formula  symmetry  case  theory  result  experimental value
Mn3SnN  R-3m  +2.4% biaxial strain in the (0001) plane  optB88-vdW  density of states within about 0.4 eV of the Fermi level 0.725 states/eV per atom; largest spin moment on one atom 2.668 μB  unstrained Mn3SnN (Pm-3m): ordered moment 2.5 μB (powder, for Mn, 250 K, neutron diffraction)
orthorhombic B4N3P  Amm2  -  GFN1-xTB (tight binding)  volume 7.4 Å³ per atom  -
orthorhombic Ti3CN2  Immm  +2.4% equibiaxial strain in (010)  GFN1-xTB (tight binding)  volume 9.7 Å³ per atom  -
tetragonal ZrHfSn2O6  P4mm  -  r2SCAN  formation energy -2.68 eV per atom  -